Calculated properties

compound; symmetry; case; functional; result; experiment
Pt4AgZn5 (110) surface; P4/mmm; film thickness 8.0 Å; r²SCAN+SOC; work function 4.7 eV; -
Ga2AlN3; C2221; -; evGW@r²SCAN; "calculated widest gap near the Fermi level 4.255 eV; calculated gap between filled and empty levels 4.255 eV"; Ga2AlN3 (alloy, P63mc): band gap = 4.09 eV (film, photoluminescence peak)